DFT results

Mg<sub>4</sub>SSe<sub>2</sub>Te (Ama2); N12; Poisson's ratio from the Hill-averaged bulk and shear moduli 0.340; longitudinal wave speed c<sub>L</sub> in a polycrystal 4.582 km/s; transverse sound velocity v<sub>t</sub> of the polycrystalline aggregate 2.257 km/s; θ<sub>D</sub>^el 253.6 K
Be<sub>3</sub>CdS<sub>4</sub> (P-43m), with the lattice vectors of Be<sub>3</sub>ZnS<sub>4</sub>; r2SCAN; Poisson's ratio from the Hill-averaged bulk and shear moduli 0.340; longitudinal wave speed c<sub>L</sub> in a polycrystal 6.938 km/s; transverse sound velocity v<sub>t</sub> of the polycrystalline aggregate 3.414 km/s; θ<sub>D</sub>^el 455.9 K
VSn (P213), on the lattice of VGe; r2SCAN; Poisson's ratio from the Hill-averaged bulk and shear moduli 0.386; longitudinal wave speed c<sub>L</sub> in a polycrystal 6.560 km/s; transverse sound velocity v<sub>t</sub> of the polycrystalline aggregate 2.825 km/s; θ<sub>D</sub>^el 392.4 K
Ne (Fm-3m), at 4 GPa; r2SCAN+D3(BJ); Poisson's ratio from the Hill-averaged bulk and shear moduli 0.330
Sr<sub>2</sub>LuFeO<sub>6</sub> (Fm-3m); vdW-DF2; Poisson's ratio from the Hill-averaged bulk and shear moduli 0.311; longitudinal wave speed c<sub>L</sub> in a polycrystal 5.899 km/s; transverse sound velocity v<sub>t</sub> of the polycrystalline aggregate 3.088 km/s; θ<sub>D</sub>^el 430.8 K
Rh<sub>7</sub>Li (Fm-3m); HSE06; Poisson's ratio from the Hill-averaged bulk and shear moduli 0.257; longitudinal wave speed c<sub>L</sub> in a polycrystal 6.245 km/s; transverse sound velocity v<sub>t</sub> of the polycrystalline aggregate 3.570 km/s; θ<sub>D</sub>^el 499.4 K
ZrPd<sub>7</sub> (Fm-3m), P = 3 GPa; optPBE-vdW; Poisson's ratio from the Hill-averaged bulk and shear moduli 0.347; longitudinal wave speed c<sub>L</sub> in a polycrystal 4.856 km/s; transverse sound velocity v<sub>t</sub> of the polycrystalline aggregate 2.352 km/s; θ<sub>D</sub>^el 314.1 K
GeO2 (Pa-3); vdW-DF3-opt1; Poisson's ratio from the Hill-averaged bulk and shear moduli 0.244; longitudinal wave speed c<sub>L</sub> in a polycrystal 8.381 km/s; transverse sound velocity v<sub>t</sub> of the polycrystalline aggregate 4.878 km/s; θ<sub>D</sub>^el 786.6 K; vs experiment: GeO2 (amorphous): Poisson's ratio = 0.209 (298 K), longitudinal speed of sound = 3.61 km/s (290 K); GeO2 (rutile, P42/mnm): transverse speed of sound = 4.9 km/s (298 K); GeO2 (tetragonal, P42/mnm): Debye temperature = 870 K
Rh<sub>7</sub>Cd (Fm-3m); PBEsol; Poisson's ratio from the Hill-averaged bulk and shear moduli 0.282; longitudinal wave speed c<sub>L</sub> in a polycrystal 5.931 km/s; transverse sound velocity v<sub>t</sub> of the polycrystalline aggregate 3.269 km/s; θ<sub>D</sub>^el 449.5 K
Rb<sub>2</sub>TaBr<sub>6</sub> (Fm-3m); BEEF-vdW; Poisson's ratio from the Hill-averaged bulk and shear moduli 0.287; longitudinal wave speed c<sub>L</sub> in a polycrystal 2.118 km/s; transverse sound velocity v<sub>t</sub> of the polycrystalline aggregate 1.157 km/s; θ<sub>D</sub>^el 116.1 K
LuWF<sub>6</sub> (Fm-3m); PBEsol; Poisson's ratio from the Hill-averaged bulk and shear moduli 0.382
MgCu2-type lanthanum dialuminide; HISS; Poisson's ratio from the Hill-averaged bulk and shear moduli 0.207; longitudinal wave speed c<sub>L</sub> in a polycrystal 5.454 km/s; transverse sound velocity v<sub>t</sub> of the polycrystalline aggregate 3.313 km/s; θ<sub>D</sub>^el 385.9 K; vs experiment: Debye temperature = 352 K (calorimetric, low-temperature heat capacity)
V<sub>3</sub>IrN (Pm-3m); BEEF-vdW; Poisson's ratio from the Hill-averaged bulk and shear moduli 0.303; longitudinal wave speed c<sub>L</sub> in a polycrystal 6.481 km/s; transverse sound velocity v<sub>t</sub> of the polycrystalline aggregate 3.444 km/s; θ<sub>D</sub>^el 499.6 K
ScAuLiAl (F-43m); BEEF-vdW; Poisson's ratio from the Hill-averaged bulk and shear moduli 0.246; longitudinal wave speed c<sub>L</sub> in a polycrystal 4.826 km/s; transverse sound velocity v<sub>t</sub> of the polycrystalline aggregate 2.799 km/s; θ<sub>D</sub>^el 361.0 K
Zr7AlN2 (Fm-3m); HSE06; Poisson's ratio from the Hill-averaged bulk and shear moduli 0.329; longitudinal wave speed c<sub>L</sub> in a polycrystal 5.986 km/s; transverse sound velocity v<sub>t</sub> of the polycrystalline aggregate 3.025 km/s; θ<sub>D</sub>^el 383.4 K
V<sub>2</sub>WFe (Fm-3m); r2SCAN; Poisson's ratio from the Hill-averaged bulk and shear moduli 0.291; longitudinal wave speed c<sub>L</sub> in a polycrystal 6.149 km/s; transverse sound velocity v<sub>t</sub> of the polycrystalline aggregate 3.338 km/s; θ<sub>D</sub>^el 471.6 K
Ta<sub>7</sub>Ge (Pm-3), with the lattice vectors of V<sub>7</sub>Ge; HSE06; Poisson's ratio from the Hill-averaged bulk and shear moduli 0.357; longitudinal wave speed c<sub>L</sub> in a polycrystal 6.115 km/s; transverse sound velocity v<sub>t</sub> of the polycrystalline aggregate 2.886 km/s; θ<sub>D</sub>^el 410.0 K
Ba<sub>2</sub>WInO<sub>6</sub> (Fm-3m); optPBE-vdW; Poisson's ratio from the Hill-averaged bulk and shear moduli 0.290; longitudinal wave speed c<sub>L</sub> in a polycrystal 5.586 km/s; transverse sound velocity v<sub>t</sub> of the polycrystalline aggregate 3.039 km/s; θ<sub>D</sub>^el 413.3 K
simple cubic silicon; PBEsol; Poisson's ratio from the Hill-averaged bulk and shear moduli 0.397; longitudinal wave speed c<sub>L</sub> in a polycrystal 6.856 km/s; transverse sound velocity v<sub>t</sub> of the polycrystalline aggregate 2.831 km/s; θ<sub>D</sub>^el 378.8 K; vs experiment: Si (Fd-3m): Poisson's ratio = 0.28 (298 K), longitudinal speed of sound = 9.1 km/s, transverse speed of sound = 5.84 km/s (approximate), Debye temperature = 645 K (compiled low-temperature limit)
Sr<sub>2</sub>AlNbO<sub>6</sub> (strontium aluminum niobate) (Fm-3m); PBEsol; Poisson's ratio from the Hill-averaged bulk and shear moduli 0.241; longitudinal wave speed c<sub>L</sub> in a polycrystal 7.732 km/s; transverse sound velocity v<sub>t</sub> of the polycrystalline aggregate 4.515 km/s; θ<sub>D</sub>^el 656.3 K
BeCd3S4 (P-43m); vdW-DF2; Poisson's ratio from the Hill-averaged bulk and shear moduli 0.324; longitudinal wave speed c<sub>L</sub> in a polycrystal 4.529 km/s; transverse sound velocity v<sub>t</sub> of the polycrystalline aggregate 2.311 km/s; θ<sub>D</sub>^el 267.0 K
Nb4CuTe8 (F-43m); r2SCAN; Poisson's ratio from the Hill-averaged bulk and shear moduli 0.325; longitudinal wave speed c<sub>L</sub> in a polycrystal 3.684 km/s; transverse sound velocity v<sub>t</sub> of the polycrystalline aggregate 1.874 km/s; θ<sub>D</sub>^el 209.4 K
Cs<sub>2</sub>PtBr<sub>6</sub> (cesium hexabromoplatinate) (Fm-3m), with the lattice vectors of Cs<sub>2</sub>NpBr<sub>6</sub>; PBEsol+U; Poisson's ratio from the Hill-averaged bulk and shear moduli 0.191; longitudinal wave speed c<sub>L</sub> in a polycrystal 1.472 km/s; transverse sound velocity v<sub>t</sub> of the polycrystalline aggregate 0.910 km/s; θ<sub>D</sub>^el 89.74 K
SrCu<sub>4</sub>Sn (F-43m); r2SCAN; Poisson's ratio from the Hill-averaged bulk and shear moduli 0.327; longitudinal wave speed c<sub>L</sub> in a polycrystal 4.143 km/s; transverse sound velocity v<sub>t</sub> of the polycrystalline aggregate 2.099 km/s; θ<sub>D</sub>^el 274.5 K
TiTaFeCo (F-43m); PBEsol; Poisson's ratio from the Hill-averaged bulk and shear moduli 0.352; longitudinal wave speed c<sub>L</sub> in a polycrystal 5.351 km/s; transverse sound velocity v<sub>t</sub> of the polycrystalline aggregate 2.556 km/s; θ<sub>D</sub>^el 361.5 K
CaLa<sub>2</sub>O<sub>4</sub> (Fd-3m); CAM-B3LYP; Poisson's ratio from the Hill-averaged bulk and shear moduli 0.311; longitudinal wave speed c<sub>L</sub> in a polycrystal 5.618 km/s; transverse sound velocity v<sub>t</sub> of the polycrystalline aggregate 2.943 km/s; θ<sub>D</sub>^el 368.6 K
Cl6 Cs2 Li1 Sb1 (#225); PBEsol; Poisson's ratio from the Hill-averaged bulk and shear moduli 0.276; longitudinal wave speed c<sub>L</sub> in a polycrystal 3.337 km/s; transverse sound velocity v<sub>t</sub> of the polycrystalline aggregate 1.858 km/s; θ<sub>D</sub>^el 202.7 K
Ru<sub>3</sub>Co (Imm2); r2SCAN; Poisson's ratio from the Hill-averaged bulk and shear moduli 0.268; longitudinal wave speed c<sub>L</sub> in a polycrystal 6.600 km/s; transverse sound velocity v<sub>t</sub> of the polycrystalline aggregate 3.717 km/s; θ<sub>D</sub>^el 525.6 K
In3AlNP3 (Amm2), on the lattice of Ga3AlNP3; GFN1-xTB (tight binding); Poisson's ratio from the Hill-averaged bulk and shear moduli 0.386; longitudinal wave speed c<sub>L</sub> in a polycrystal 4.282 km/s; transverse sound velocity v<sub>t</sub> of the polycrystalline aggregate 1.843 km/s; θ<sub>D</sub>^el 228.7 K
MgTi<sub>3</sub>N (Pm-3m); LDA; Poisson's ratio from the Hill-averaged bulk and shear moduli 0.254; longitudinal wave speed c<sub>L</sub> in a polycrystal 8.117 km/s; transverse sound velocity v<sub>t</sub> of the polycrystalline aggregate 4.662 km/s; θ<sub>D</sub>^el 639.6 K
La<sub>3</sub>RuPb (Pm-3m), with the lattice vectors of La<sub>3</sub>RuSn; r2SCAN; Poisson's ratio from the Hill-averaged bulk and shear moduli 0.290; longitudinal wave speed c<sub>L</sub> in a polycrystal 3.540 km/s; transverse sound velocity v<sub>t</sub> of the polycrystalline aggregate 1.925 km/s; θ<sub>D</sub>^el 201.2 K
MgSr (Pm-3m); HSE12+SOC (remark: doubtful); Poisson's ratio from the Hill-averaged bulk and shear moduli 0.260